Simulation summary

## As1 Nb2 P1 (Imm2, #44), +2% (001) biaxial strain
PBE results
lattice constant a: 3.453 angstrom
lattice parameter b: 3.502 angstrom
lattice parameter c: 11.40 angstrom
ρ_calc: 7.031 g/cc
average nearest-neighbor distance: 2.588 angstrom
d_min(Nb–first shell): 2.551 angstrom

## AlScInN3 (C2/m), C2 order with 57% unlike pairs
vdW-DF-C09 results
remark: doubtful: it includes the strain energy of another functional's geometry
formation energy per atom: -1.26 eV atom⁻¹

## Ge1 O8 Si1 Sn4 (P3m1, #156)
r2SCAN+rVV10 results
theoretical minimum direct band gap: 1.633 eV

## Ta3Nb4Ru7 (P4mm), +2.25% biaxial strain in the (001) plane
PBE results
average volume per atom: 16.3 Å³/atom

## MoO3-II (P21/m), -0.5% uniaxial strain along [010]
rev-vdW-DF2 results
lattice constant a: 3.907 angstrom
lattice parameter b: 3.684 angstrom
lattice parameter c: 7.286 angstrom
ρ_calc: 4.684 g/cc
average nearest-neighbor distance: 1.768 angstrom
d_min(Mo–first shell): 1.684 angstrom
experiment: MoO3 (P21/m): a = 3.954, b = 3.687, c = 7.095 Å (on the paper's own axes); unstrained MoO3 (Pnma): density = 4.7 g/cm³ (298 K)

## B2 MgAg, -0.75% (111) biaxial strain
SevenNet-0 (machine-learned potential) results
softest optical mode frequency at q = 0 (negative if unstable): 168.9 1/cm

## Mg1 O2 Zn1 (Pmn2_1, #31), +2% (001) biaxial strain
PET-OMAD-S (machine-learned potential) results
elastic strain energy: 5.456 meV per atom
⟨σ∥⟩ (tension positive): 3.467 GPa

## Hf1 Si8 V3 (Amm2, #38), under uniaxial strain of +1.5% in the [001] direction, other dimensions fixed
PBEsol results
theoretical Eg: 0.00 eV

## Cd1 Mg1 S4 Zn2 (Pm, #6), +3% (001) biaxial strain
GLLB-SC results
theoretical Eg: 3.17 eV

## Ga10 Ni2 Sc1 Y1 (Pmmm, #47)
r2SCAN results
remark: doubtful: it includes the strain energy of another functional's geometry
formation energy per atom: -0.46 eV atom⁻¹

## Sn4S4SeTe3 (Pm)
r2SCAN+D3(BJ) results
average DOS within approximately ±0.4 eV of the Fermi level: 0.239 states/eV per atom

## Mn2STe (R-3m)
PBE results
remark: not the ground state
net spin moment: 2.11 Bohr magnetons per atom